Simulation summary

Ag2LaZn3 (space group P6/mmm); PET-OMat-S (machine-learned potential); stiffness matrix element C44 30.76 GPa; ν (Hill average) 0.299; isotropic aggregate VP 3.910 km s⁻¹; polycrystalline transverse sound velocity 2.095 km s⁻¹; Debye temperature ΘD from the average sound velocity 257.6 K
MgSn₄Se₅ (space group #166), under biaxial strain of -0.5% in the (0001) plane; r2SCAN; average DOS within approximately ±0.2 eV of the Fermi level 0.028 states/eV per atom; energy relative to the unstrained structure 0.349 meV/atom; ⟨σ∥⟩ (tension positive) -0.418 GPa
MgHgS2 (space group Pmc21); PBEsol; E_form -0.81 eV atom⁻¹
HfSn2S6 (space group P-3m1); rVV10; V/N 23.3 A^3/atom
ScRh₃B₂ (space group #191); PBEsol (remark: without LO-TO splitting); highest-frequency Γ mode without LO–TO splitting 655 1/cm
CsClF (space group #139); SG4; stiffness matrix element C33 45.06 GPa; stiffness matrix element C44 4.81 GPa; ν (Hill average) 0.310; isotropic aggregate VP 2.739 km s⁻¹; polycrystalline transverse sound velocity 1.436 km s⁻¹; Debye temperature ΘD from the average sound velocity 156.2 K
GaSbAs₂ (space group #166); PBEsol; V/N 21.1 A^3/atom
Y₃GaAlN₅ (space group #107); HSE06; V/N 12.9 A^3/atom
K2SnH6 (space group P-3m1); r²SCANh; V/N 14.2 A^3/atom
Y2C (space group P63/mmc); AM05; V/N 22.7 A^3/atom [experimental value: Y2C (R-3m): volume = 22.71 Å³/atom (diffraction)]
MgBePN3 (space group Cm); LDA; E_form -1.16 eV atom⁻¹
B₂PSb (space group #160), +2% axial strain in the [112̄0] direction; SevenNet-l3i5+D3(BJ) (machine-learned potential) (remark: without LO-TO splitting); highest-frequency Γ mode without LO–TO splitting 716 1/cm
CdGe₂O₅ (space group #15); r2SCAN; effective mass of electrons 0.26 m₀
Pb₂FeNbO₆ (space group #123); LDA+SOC; net spin moment 0.33 Bohr magnetons per atom
Mg3MoP4 (space group Pmn21), -1% uniaxial strain along [100]; PBEsol; V/N 23.4 A^3/atom
Rb₂TiF₆ (space group #225); PBEsol (remark: doubtful: two programs disagree under PBEsol); Im(ñ) at 193 nm 0.408
Mg4Cu3Ga (space group P4/mmm); HSE06; lowest optical phonon frequency at Γ (imaginary shown as negative) 72.70 1/cm
Y3GaAl2N6 (space group P3m1); GW (G0W0@PBEsol); computed band gap 2.76 eV
IrIn₂ (space group #225); HSE06; V/N 21.3 A^3/atom
RhAl (space group R-3m); PET-OMAD-S (machine-learned potential); G_Hill 99.10 GPa; isotropic Young's modulus in the Voigt–Reuss–Hill (VRH) scheme 253.3 GPa; stiffness matrix element C11 299.4 GPa; stiffness matrix element C12 135.8 GPa; stiffness matrix element C44 112.7 GPa; ν (Hill average) 0.278
RbNaAuBi (space group #40); r2SCAN (remark: doubtful); relative permittivity εr (electronic contribution, averaged over directions) 9.513; static refractive index n(0) averaged over directions 3.084
Zr₂V₃Cr (space group #166); RPA@r²SCAN; E_form -0.01 eV atom⁻¹
Cd₂HgMgSSe₃ (space group #6); LDA; V/N 26.2 A^3/atom
Al₃InPAsSb₂ (space group #38); r2SCAN; hole effective mass (harmonic mean over directions) 0.213 m₀